First-principles data

monoclinic Sn2GeSi5 (Cm), uniaxially strained by -2% along [100]
functional: MACE-MPA-0 (machine-learned potential)
mean atomic volume: 24 Å³/atom

NbPt2 (Immm)
functional: vdW-DF-cx
mean atomic volume: 16 Å³/atom
lab value: volume 15.60 Å³/atom (diffraction)

cubic BiAlH6 (Fm-3m)
functional: PET-OMAD-S (machine-learned potential)
mean atomic volume: 14 Å³/atom

hexagonal In2GaAlS6 (P-6m2), 2 GPa
functional: PBEsol
mean atomic volume: 20 Å³/atom

cubic FePd (Pm-3m)
functional: EAM (force field)
remark: not the ground state
mean atomic volume: 13 Å³/atom

CuZnAlSb2 (Pmmm)
functional: PBE+D3(BJ)
mean atomic volume: 21 Å³/atom

trigonal GePb2C2Sn (P3m1)
functional: LDA
mean atomic volume: 20 Å³/atom

tetragonal SrPbHf2O6 (P4/mmm)
functional: MACE-MPA-0 (machine-learned potential)
mean atomic volume: 14 Å³/atom

wurtzite BN
functional: r2SCAN+D4
mean atomic volume: 6 Å³/atom
lab value: BN (F-43m): volume 5.91 Å³/atom (diffraction)

ZnCl2 (Ibam)
functional: PBE+D3(BJ)
mean atomic volume: 26 Å³/atom
lab value: ZnCl2 (P21/c): volume 25.33 Å³/atom (diffraction)

L21 MnFe2Al
functional: SevenNet-l3i5 (machine-learned potential)
remark: not the ground state
mean atomic volume: 11 Å³/atom

orthorhombic ZrHfCu2 (Pmma), 4 GPa
functional: PBE
mean atomic volume: 17 Å³/atom

Ni2GeSi (P21/m), at 5 GPa
functional: PBEsol
mean atomic volume: 12 Å³/atom

β-HgS (F-43m)
functional: PBEsol+D3(BJ)
mean atomic volume: 25 Å³/atom
lab value: volume 25.05 Å³/atom (diffraction)

trigonal Se (P3221), 4 GPa
functional: PET-MAD-S 1.6+D3(BJ) (machine-learned potential)
mean atomic volume: 23 Å³/atom
lab value: Se (P3221) at ambient pressure: volume 27.10 Å³/atom (diffraction)

rhombohedral Sc3GaO6 (R32), R32-type order, 38% pairs of dissimilar atoms
functional: PBE
mean atomic volume: 12 Å³/atom